Formula, Space group, System, Functional, Remark, Result, lab value
tetragonal AlAg2Ca3, #123, -, PET-OMat-S (machine-learned potential), -, enthalpy of formation -0.28 eV atom⁻¹, -
tetragonal SnPt6Co, #123, "(001) biaxial strain, ε = -1%", DFT-r2SCAN, -, electronic DOS in a window of about ±0.2 eV centered on the Fermi energy 0.687 states/eV per atom; spin polarization around the Fermi energy -8.31 %; largest local spin magnetic moment μ_spin 2.438 μB; total energy per atom referenced to zero strain 2.585 meV/atom; mean biaxial stress (tension positive) -2.801 GPa, -
tetragonal Mo2PbSrO8, #82, uniaxial strain ∥ [001]: +1.6%, OFR2, -, total energy per atom referenced to zero strain 0.731 meV/atom; uniaxial stress (tension positive) 1.137 GPa, -
rhombohedral HgFeLa2O6, #148, -, DFT-PBEsol, -, net spin moment 0.20 μB/atom, -
monoclinic C9H14F6N2O4, #4, -, rVV10, -, D_calc 1.682 g cm⁻³; mean nearest-neighbour distance 1.178 Å; a 6.334 Å; b 15.14 Å; cell length c 6.775 Å; β (conventional cell) 93.77 °, -
rhombohedral Hf4C3O, #166, -, DFT-r2SCAN, -, V/N 12.4 Å³/atom, -
tetragonal Zr4CoN5, #87, non-spin-polarized, r2SCAN+rVV10, -, theoretical Eg 0.00 eV, -
monoclinic Y4Sb3Bi, #13, -, PET-OMat-S (machine-learned potential), -, V/N 30.4 Å³/atom, -
triclinic SbI5, #2, under an applied pressure of 6 GPa, HSE06+D3(BJ), -, theoretical Eg 0.00 eV, -
tetragonal Au5VAs, #123, -, PBEsol+DMFT, not the ground state, long-time d-shell moment in the paramagnet (maximum over sites) 3.162 μB; largest instantaneous d-electron local moment 3.366 μB, -
hexagonal TiFeAs, #189, -, DFT-PBEsol, -, enthalpy of formation -0.33 eV atom⁻¹, -
orthorhombic Al6Co5Pt, #65, constrained to the PtRu5Al6 lattice, PBEsol+DMFT, -, long-time d-shell moment in the paramagnet (maximum over sites) 0.434 μB; largest instantaneous d-electron local moment 1.415 μB; quasiparticle mass enhancement 1.813, -
La4Ni6Au2SiGe7, I-42m, "+2% biaxial strain in the (001) plane, other dimensions held", DFT-HSE06, -, theoretical Eg 0.00 eV, -
ThBi, R-3m, "+2% uniaxial strain along [0001], other dimensions held", DFT-PBEsol, -, mean nearest-neighbour distance 3.399 Å; minimum first-shell coordination distance d_min of Bi 3.399 Å; maximum distance from Bi to its first-shell neighbors 3.627 Å, -
C15 Ni2La, -, -, DFT-PBEsol, -, V/N 15.8 Å³/atom, volume 16.80 Å³/atom (diffraction)
monoclinic SbO2IF8, #14, under an applied pressure of 6 GPa, r2SCAN+D3(BJ), -, lowest q = 0 optical phonon frequency ν_opt (minus sign if imaginary) 65.98 cm^-1, -
triclinic C8H14O4, #1, "(010) biaxial strain, ε = +1%", HSE06+D3(BJ), -, theoretical Eg^dir 6.899 eV; direction-averaged hole mass mh (harmonic mean) 2.981 m₀, -
C8H6S2, P21/c, -1.5% uniaxial strain along [001], rVV10, -, CBM effective mass 2.73 m₀, -
orthorhombic ScSi2, #63, -, DFT-r2SCAN, -, V/N 16.8 Å³/atom, ScSi2 (P6/mmm): volume 14.97 Å³/atom (diffraction)
orthorhombic CoIr2Fe, #59, "(001) biaxial strain, ε = -1%", DFT-PBEsol, doubtful, net spin moment 0.57 μB/atom, -
rhombohedral AlPdSr2, #160, -, DFT (LDA), -, electronic DOS in a window of about ±0.2 eV centered on the Fermi energy 0.797 states/eV per atom; average vF 4.169 10⁵ m/s; elastic constant C11 48.57 GPa; elastic constant C12 40.47 GPa; elastic constant C13 19.97 GPa; elastic constant C33 29.54 GPa, -
tetragonal Ni3Co2, #139, constrained to the Rh2Ni3 lattice, WC, -, net spin moment 1.14 μB/atom, -
cubic Au3Cr, #221, -, DFT-r2SCAN, -, V/N 17.1 Å³/atom, -
hexagonal CdCaOS, #186, uniaxial strain ∥ [0001]: +1.5%, DFT-r2SCAN, -, theoretical Eg 2.14 eV, -